{"formula": "Mo2RuIrO8", "sg": "Cmmm, orthorhombic", "xc": "SevenNet-0 (machine-learned potential)", "remark": "doubtful: it relaxed to a cell whose proportions differ from the given one's by over 8%", "bulk modulus [GPa]": 239}
{"formula": "NbMoSe4", "sg": "P-6m2, hexagonal", "case": "+0.75% biaxial strain in the (0001) plane", "xc": "PBEsol", "density of states within about 0.2 eV of the Fermi energy [states/eV per atom]": 0.473}
{"formula": "rock-salt CsCl", "sg": "Fm-3m", "case": "at 1.5 GPa", "xc": "GW (G₀W₀@LDA)", "theoretical minimum direct band gap [eV]": 7.810, "lab value": "CsCl (Pm-3m) at ambient pressure: band gap 8.3 eV"}
{"formula": "Li3TlTe3", "sg": "Pm-3m, cubic", "case": "+1% biaxial strain in the (111) plane", "xc": "MACE-MPA-0 (machine-learned potential)", "ΔE vs. the undeformed cell [meV/atom]": 0.672, "mean biaxial stress (tension positive) [GPa]": 0.336}
{"formula": "Pb2ZrTiO6", "sg": "P4/mmm", "xc": "r2SCAN", "directionally averaged hole effective mass (harmonic mean) [mₑ]": 0.471}
{"formula": "LaMn2Ni3", "sg": "P6/mmm, hexagonal", "xc": "r2SCAN", "density of states within about 0.2 eV of the Fermi energy [states/eV per atom]": 0.519, "spin polarization near E_F [%]": -40.09, "largest atomic spin magnetic moment [Bohr magnetons]": 3.515}
{"formula": "Ti3Nb", "sg": "Amm2", "xc": "MS2", "remark": "doubtful: it includes the strain energy of another functional's geometry", "formation energy from the elements [eV per atom]": 0.06}
{"formula": "NaAsS2", "sg": "R-3m, rhombohedral", "case": "at 4.5 GPa", "xc": "GW (G₀W₀@PBE)", "theoretical E_gap [eV]": 1.77, "lab value": "NaAsS2 (P21/c) at ambient pressure: band gap 2.23 eV"}
{"formula": "PbTi2NbO6", "sg": "R32, rhombohedral", "xc": "PBE", "formation energy from the elements [eV per atom]": -2.20}
{"formula": "Mn4HgPb", "sg": "P-6m2, hexagonal", "case": "-2.4% biaxial strain in the (10-10) plane", "xc": "LDA", "net magnetic moment μ [μ_B/atom]": 0.11}
{"formula": "CoCu2Ni", "sg": "P3m1, trigonal", "xc": "PBEsol", "density of states within about 0.2 eV of the Fermi energy [states/eV per atom]": 0.913, "average Fermi velocity [10⁵ m/s]": 3.197, "spin polarization near E_F [%]": -62.17, "largest atomic spin magnetic moment [Bohr magnetons]": 1.604}
{"formula": "MgZnO2", "sg": "P3m1, trigonal", "xc": "r2SCAN", "volume per atom [Å³ per atom]": 11.8}